{"compound": "arsenious oxide", "space_group": "P31c", "method": "Hartree-Fock", "volume [Å³ per atom]": 18.1, "experiment": "As2O3 (P21/c): volume 16.25 Å³/atom (100 K, diffraction)"}
{"compound": "Rb2HgSe", "space_group": "Fm-3m", "method": "HSE06", "formation energy [eV per atom]": -0.81}
{"compound": "BaGa3Al4", "space_group": "P4/mmm", "method": "LDA", "density of states within about 0.2 eV of the Fermi level [states/eV per atom]": 0.225}
{"compound": "LiZnP", "space_group": "F-43m", "system": "-3% biaxial strain in the (111) plane", "method": "DD-RSH-CAM", "computed smallest direct gap [eV]": 2.687}
{"compound": "Si2CGe", "space_group": "P3m1", "system": "+1.6% biaxial strain in the (0001) plane", "method": "r2SCAN", "remark": "doubtful", "resistivity from phonons at 300 K (in the basal plane) [μΩ cm]": 83.36, "resistivity from phonons at 300 K (along c) [μΩ cm]": 191.9, "electron-phonon coupling constant λ": 0.521, "electrons' mean free path at 300 K [nm]": 5.024}
{"compound": "TiPd2In", "space_group": "Fm-3m", "method": "HISS", "lowest optical phonon at the zone centre (negative if imaginary) [cm⁻¹]": 76.33}
{"compound": "rock-salt calcium monotelluride", "system": "at a pressure of 1.5 GPa", "method": "r²SCAN+rVV10", "enthalpy relative to the NiAs type structure [meV/atom]": -45.25}
{"compound": "RhAl6Ge2", "space_group": "P-62m", "method": "HISS", "density of states within about 0.2 eV of the Fermi level [states/eV per atom]": 0.146}
{"compound": "Ba4SeTe3", "space_group": "Pmmm", "system": "at 4.5 GPa", "method": "r2SCAN", "longest distance from Ba to its first shell of neighbours [Å]": 3.443, "change in volume [%]": -10.38}
{"compound": "MgAg2Al2", "space_group": "C2/m", "system": "biaxially strained by +3.6% in the (001) plane, cell otherwise fixed", "method": "EAM (force field)", "remark": "doubtful: it relaxed to a cell whose proportions differ from the given one's by over 8%", "lowest optical phonon at the zone centre (negative if imaginary) [cm⁻¹]": 20.27}
{"compound": "TaW3N4", "space_group": "Amm2", "method": "vdW-DF-cx", "remark": "doubtful: it includes the strain energy of another functional's geometry", "formation energy [eV per atom]": -0.77}
{"compound": "V3S5Se", "space_group": "P3m1", "method": "rVV10", "lowest optical phonon at the zone centre (negative if imaginary) [cm⁻¹]": 25.31}
{"compound": "Pb4S2SeTe", "space_group": "I-4m2", "system": "at 1.5 GPa", "method": "HSE06", "change in volume [%]": -2.770}
{"compound": "barium zinc oxide", "space_group": "Cmcm", "system": "-1% isotropic strain within the (010) plane", "method": "r2SCAN", "volume [Å³ per atom]": 15.3, "experiment": "unstrained BaZnO2 (P3121): volume 16.84 Å³/atom (diffraction)"}
{"compound": "AuGeP2", "space_group": "I-42d", "method": "PBEsol", "remark": "without LO-TO splitting", "highest zone-center phonon [cm⁻¹]": 356}
{"compound": "Hf2Cr3Pt", "space_group": "R-3m", "method": "PBEsol", "lowest optical phonon at the zone centre (negative if imaginary) [cm⁻¹]": 95.49}